Calculated properties

When the (100) face of NaGaO2 (sodium gallate) [Pna21, #33] (atoms: as cut) is calculated with band alignment in G0W0 (on r2SCAN's bands), the E_vac − E_VBM at the G0W0 level is 8.28 eV and the G0W0 electron affinity is 2.45 eV.
We ran band alignment in G0W0 (on r2SCAN's bands) on the (100) surface of cubic BaZrO3 [Pm-3m] (remark: from the mean of two faces 1.6 eV apart) and found that its E_vac − E_VBM at the G0W0 level is 5.87 eV and its depth of the G0W0 conduction band minimum below the vacuum level at the most stable surface is 0.69 eV.
We ran band alignment in G0W0 (on r2SCAN's bands) on the (010) face of HgBe2Se3 [Fdd2, #43] and found that its E_vac − E_VBM at the G0W0 level is 6.77 eV and its depth of the G0W0 conduction band minimum below the vacuum level at the most stable surface is 3.90 eV.
When the (001) face of GaAlCl4 (gallium(I) tetrachloroaluminate) [Pnna, #52] is calculated with band alignment in G0W0 (on r2SCAN's bands) (remark: about 0.7 eV less on a face of like energy), the E_vac − E_VBM at the G0W0 level is 9.02 eV and the depth of the G0W0 conduction band minimum below the vacuum level at the most stable surface is 2.21 eV.
We ran band alignment in G0W0 (on r2SCAN's bands) on the (010) face of HgCd2Te3 [Cc, #9] and found that its E_vac − E_VBM at the G0W0 level is 6.06 eV and its depth of the G0W0 conduction band minimum below the vacuum level at the most stable surface is 5.02 eV.
We ran band alignment in G0W0 (on r2SCAN's bands) on the (100) face of defect chalcopyrite mercury thiogallate (remark: about 0.6 eV less on a face of like energy) and found that its E_vac − E_VBM at the G0W0 level is 8.04 eV and its depth of the G0W0 conduction band minimum below the vacuum level at the most stable surface is 5.01 eV.
When the (001) face of HfGeO4 (hafnium germanate) [I41/a, #88] is calculated with band alignment in G0W0 (on r2SCAN's bands), the E_vac − E_VBM at the G0W0 level is 9.38 eV and the G0W0 electron affinity is 2.47 eV.
When the (10-10) surface of ScAlCO [P63mc] is calculated with band alignment in G0W0 (on r2SCAN's bands), the E_vac − E_VBM at the G0W0 level is 4.86 eV and the depth of the G0W0 conduction band minimum below the vacuum level at the most stable surface is 2.29 eV.
When the (010) surface of HfGeTe4 [Cmc21] is calculated with band alignment in G0W0 (on r2SCAN's bands), the E_vac − E_VBM at the G0W0 level is 5.13 eV and the depth of the G0W0 conduction band minimum below the vacuum level at the most stable surface is 4.45 eV.
We ran band alignment in G0W0 (on r2SCAN's bands) on the (21-34) surface of Y3InO6 [R-3] and found that its E_vac − E_VBM at the G0W0 level is 6.82 eV, its G0W0 electron affinity is 1.06 eV, its conduction-band margin for H₂ generation at pH 7 from one-shot GW is 2.97 eV, its G0W0 driving force for oxygen evolution at pH 7 is 1.56 eV and its min(HER margin, OER margin) at pH = 7 (G0W0, lowest-energy facet) is 1.56 eV.
We ran band alignment in G0W0 (on r2SCAN's bands) on the (001) face of TiS3 (titanium trisulfide) [P21/m, #11] and found that its E_vac − E_VBM at the G0W0 level is 6.13 eV, its G0W0 electron affinity is 5.02 eV, its one-shot GW hole barrier ΔE_v from InP for the most stable surface is 0.14 eV, its G0W0 barrier min(Φ_e, Φ_h) for injection from InP is -0.48 eV and its electron injection barrier from InP at the most stable face (G0W0) is -0.48 eV.
When the (22-1) face of LaC2BrO6 [C2/c, #15] is calculated with band alignment in G0W0 (on r2SCAN's bands), the E_vac − E_VBM at the G0W0 level is 9.00 eV and the depth of the G0W0 conduction band minimum below the vacuum level at the most stable surface is 2.71 eV.
When the (01-12) face of Y2(CN2)3 (yttrium carbodiimide) [R-3c, #167] is calculated with G₀W₀@r2SCAN, with the vacuum from r2SCAN, the E_vac − E_VBM at the G0W0 level is 7.93 eV and the G0W0 electron affinity is 1.59 eV.
When the (11-20) face of GaAlSb2 [R3m, #160] is calculated with band alignment in G0W0 (on r2SCAN's bands), the E_vac − E_VBM at the G0W0 level is 5.46 eV and the G0W0 electron affinity is 4.27 eV.
When the (10-1) surface of Sr2ZnWO6 [P21/c] is calculated with band alignment in G0W0 (on r2SCAN's bands) (remark: about 1.4 eV less on a face of like energy), the E_vac − E_VBM at the G0W0 level is 7.67 eV and the depth of the G0W0 conduction band minimum below the vacuum level at the most stable surface is 2.65 eV.
We ran band alignment in G0W0 (on r2SCAN's bands) on the (11-1) surface of HfZrO4 [P21/c] and found that its E_vac − E_VBM at the G0W0 level is 8.82 eV and its G0W0 electron affinity is 2.90 eV.
When the (0001) face of ilmenite-type calcium stannate is calculated with G₀W₀@r2SCAN, with the vacuum from r2SCAN, the E_vac − E_VBM at the G0W0 level is 5.82 eV and the G0W0 electron affinity is 0.35 eV. In the lab, CaSnO3 (Pnma) shows an ionisation energy of 8.207 eV (film, 17 nm, in situ UPS).
When the (211) face of cubic indium germanate is calculated with band alignment in G0W0 (on r2SCAN's bands) (remark: a learned potential puts a cut that couldn't be used 0.15 J/m² lower), the E_vac − E_VBM at the G0W0 level is 8.88 eV and the depth of the G0W0 conduction band minimum below the vacuum level at the most stable surface is 5.38 eV.
We ran band alignment in G0W0 (on r2SCAN's bands) on the (210) face of LiCaP [Pnma, #62] (remark: about 1.7 eV less on a face of like energy) and found that its E_vac − E_VBM at the G0W0 level is 4.87 eV, its G0W0 electron affinity is 2.35 eV, its one-shot GW hole barrier ΔE_v from InP for the most stable surface is -1.12 eV and its G0W0 barrier min(Φ_e, Φ_h) for injection from InP is -1.12 eV.
We ran band alignment in G0W0 (on r2SCAN's bands) on the (001) surface of BiScS3 [Pnma] (against: Si) and found that its E_vac − E_VBM at the G0W0 level is 6.82 eV, its G0W0 electron affinity is 4.45 eV, its G0W0 electron injection barrier from Si at the most stable facet is 0.17 eV, its energy barrier for hole injection from silicon at the most stable face in one-shot GW is 0.88 eV and its minimum band offset relative to Si (G0W0) is 0.17 eV.
We ran band alignment in G0W0 (on r2SCAN's bands) on the (11-20) face of Zn4SeS3 [R3m, #160] and found that its E_vac − E_VBM at the G0W0 level is 6.95 eV, its G0W0 electron affinity is 3.80 eV, its conduction-band margin for H₂ generation at pH 7 from one-shot GW is 0.23 eV, its G0W0 driving force for oxygen evolution at pH 7 is 1.70 eV and its min(HER margin, OER margin) at pH = 7 (G0W0, lowest-energy facet) is 0.23 eV.
When the (100) face of AgAlSnTe4 [I-4, #82] is calculated with band alignment in G0W0 (on r2SCAN's bands), the E_vac − E_VBM at the G0W0 level is 5.64 eV and the depth of the G0W0 conduction band minimum below the vacuum level at the most stable surface is 4.24 eV.
We ran band alignment in G0W0 (on r2SCAN's bands) on the (100) surface of KBaBiWO6 [F-43m] (remark: about 1.9 eV more on a face of like energy; a learned potential puts a cut that couldn't be used 0.07 J/m² lower; the crystal distorts in a learned potential) and found that its E_vac − E_VBM at the G0W0 level is 4.37 eV, its G0W0 electron affinity is 1.06 eV, its one-shot GW hole barrier ΔE_v from GaAs for the most stable surface is -1.36 eV and its G0W0 barrier min(Φ_e, Φ_h) for injection from GaAs is -1.36 eV.
When the (01-13) face of Bi4As2S3 [P-3m1, #164] (against: CdTe) is calculated with band alignment in G0W0 (on r2SCAN's bands), the E_vac − E_VBM at the G0W0 level is 5.30 eV, the G0W0 electron affinity is 4.42 eV, the ΔE_c relative to CdTe (G0W0) is 0.07 eV, the hole barrier height Φ_h from CdTe (G0W0) is -0.99 eV and the G0W0 barrier min(Φ_e, Φ_h) for injection from CdTe is -0.99 eV.
We ran band alignment in G0W0 (on r2SCAN's bands) on the (100) surface of Mg4TeSe2S [P-4m2] and found that its E_vac − E_VBM at the G0W0 level is 7.02 eV and its depth of the G0W0 conduction band minimum below the vacuum level at the most stable surface is 3.28 eV.
When the (010) face of ZnBe2Te3 [Cc, #9] is calculated with band alignment in G0W0 (on r2SCAN's bands), the E_vac − E_VBM at the G0W0 level is 6.32 eV and the depth of the G0W0 conduction band minimum below the vacuum level at the most stable surface is 3.12 eV.
When the (110) surface of SnSe2 [I-42d] is calculated with band alignment in G0W0 (on r2SCAN's bands), the E_vac − E_VBM at the G0W0 level is 6.70 eV and the G0W0 electron affinity is 4.45 eV. Experiment gives SnSe2 (P-3m1) an electron affinity of 5.18 eV (n-type).
We ran band alignment in G0W0 (on r2SCAN's bands) on the (010) face of AgBi5Nb4O18 [Cm, #8] (remark: from the mean of two faces 1.6 eV apart) and found that its E_vac − E_VBM at the G0W0 level is 6.62 eV and its depth of the G0W0 conduction band minimum below the vacuum level at the most stable surface is 2.93 eV.
We ran band alignment in G0W0 (on r2SCAN's bands) on the (010) face of Ga3BN4 [Cm, #8] (remark: the crystal distorts in a learned potential) and found that its E_vac − E_VBM at the G0W0 level is 6.56 eV and its depth of the G0W0 conduction band minimum below the vacuum level at the most stable surface is 2.57 eV.
We ran band alignment in G0W0 (on r2SCAN's bands) on the (100) face of defect chalcopyrite mercury gallium selenide [I-4, #82] and found that its E_vac − E_VBM at the G0W0 level is 7.25 eV and its depth of the G0W0 conduction band minimum below the vacuum level at the most stable surface is 5.12 eV.
When the (110) face of Be2GeSiP4 [I-4, #82] is calculated with band alignment in G0W0 (on r2SCAN's bands), the E_vac − E_VBM at the G0W0 level is 6.37 eV and the depth of the G0W0 conduction band minimum below the vacuum level at the most stable surface is 4.58 eV.
When the (10-14) face of alpha-lithium gallate [R-3m, #166] is calculated with band alignment in G0W0 (on r2SCAN's bands), the E_vac − E_VBM at the G0W0 level is 7.91 eV and the G0W0 electron affinity is 0.90 eV.